DFT results

We ran DFT (LDA) on LuNbO2Se2 (P-4m2, No. 115) and found that its formation energy from the elements is -1.53 eV atom⁻¹.

We ran DFT-PBE on CaMg2Sb2 (P-3m1, No. 164) (uniaxial strain ε = -1.2% along [1-100]) and found that its directional harmonic mean hole mass ⟨1/mh*⟩⁻¹ is 0.212 m₀, its E_strain is 0.863 meV per atom and its uniaxial normal stress (compression negative) is -0.784 GPa.

We ran DFT-PBEsol on a 2D slab of MnI2 (uniaxial strain of +2% parallel to the shortest primitive vector) and found that its largest local spin magnetic moment μ_spin is 4.302 μB, its E_strain is 1.691 meV per atom and its 2D uniaxial stress σ (positive in tension) is 0.580 N/m.

When Zr2Si4C5Ge (P3m1, No. 156) is calculated with rev-vdW-DF2, the formation energy from the elements is -0.08 eV atom⁻¹.

We ran PET-OMAD-S (machine-learned potential) on LiCo6P4 (P-6m2, No. 187) and found that its mean atomic volume is 10.8 A^3/atom.

When AuBiCl4 (Cmmm, No. 65) (external pressure of 3 GPa) is calculated with HSE06@PBE, the calculated direct gap Eg,dir is 2.053 eV.

We ran hybrid DFT (HSE06) on AlN (Fm-3m) and found that its calculated VBM–CBM gap is 6.07 eV. In the lab, AlN (wurtzite, P63mc) shows a band gap of 6.2 eV (300 K, direct).

When FeCoNi2 (Fm-3m, No. 225) is calculated with DFT-PBEsol, the mean atomic volume is 10.8 A^3/atom.

We ran DFT-PBEsol on argutite (GeO2) (uniaxial strain ε = -0.8% along [100]) and found that its E_strain is 0.339 meV per atom and its uniaxial normal stress (compression negative) is -1.480 GPa.

We ran DFT-PBE on NiAl (P63/mmc, No. 194) and found that its mean atomic volume is 12.6 A^3/atom. Experimentally, NiAl (Pm-3m) has a volume of 11.96 Å³/atom (diffraction).

We ran SevenNet-0 (machine-learned potential) on Ti5SnP6 (C2/m) (remark: without LO-TO splitting) and found that its highest optical phonon frequency at Γ is 324 cm^-1.

When NiAgCu2In2 (P-6m2) (at 1.5 GPa) is calculated with DFT-PBEsol, the calculated VBM–CBM gap is 0.00 eV.

When Al3B5N8 (Amm2) (at 2 GPa) is calculated with r²SCAN+rVV10, the mean atomic volume is 10.3 A^3/atom.

We ran MACE-MPA-0 (machine-learned potential) on RuCoVSi6 (I4mm, No. 107) and found that its formation energy from the elements is -0.27 eV atom⁻¹.

We ran revPBE on cubic perovskite BaTiO3 (+0.8% (001) biaxial strain) and found that its mean atomic volume is 13.4 A^3/atom. Experiment gives unstrained BaTiO3 (Pm-3m) a volume of 12.86 Å³/atom (diffraction).

We ran DFT-PBEsol on Pb5C3Ge2 (P3m1) (at 1 GPa) and found that its mean atomic volume is 22.2 A^3/atom.

We ran DFT-PBEsol on PbCdSSe (R3m, No. 160) (+2% (11-20) biaxial strain) and found that its perpendicular strain ε⊥ along the (11-20) normal is -1.922 %.

When chalcopyrite MgSiAs2 is calculated with r²SCAN+D3(BJ), the elastic-constant Debye temperature TD is 347.9 K.

We ran DFT (r2SCAN) on double perovskite MgPb2TeO6 (Fm-3m, No. 225) and found that its formation energy from the elements is -1.62 eV atom⁻¹.

When Pt2ZrS5Se (P3m1, No. 156) is calculated with PET-MAD-S 1.6 (machine-learned potential) (remark: doubtful: it includes the strain energy of another functional's geometry), the formation energy from the elements is -0.91 eV atom⁻¹.

When LaRu3Si2 (P6/mmm) (-1.6% biaxial strain in the (0001) plane) is calculated with DFT-PBEsol, the calculated VBM–CBM gap is 0.00 eV. In experiments on unstrained LaRu3Si2 (phase not stated), the band gap is 0 eV (a metal, no gap).

When CaGa2P2 (P63/mmc, No. 194) is calculated with DFT (r2SCAN), the calculated direct gap Eg,dir is 1.254 eV.

When NiAs-type MoN (+6.75% shear deformation between [1-100] and [11-20]) is calculated with MACE-MPA-0 (machine-learned potential), the E_strain is 27.02 meV per atom and the shear stress σs is 12.73 GPa.

We ran DFT-PBE on PrMn2CoAl2 (Pmma) and found that its a-axis lattice constant is 7.630 Å, its b lattice parameter is 3.991 Å and its c-axis lattice parameter is 7.035 Å.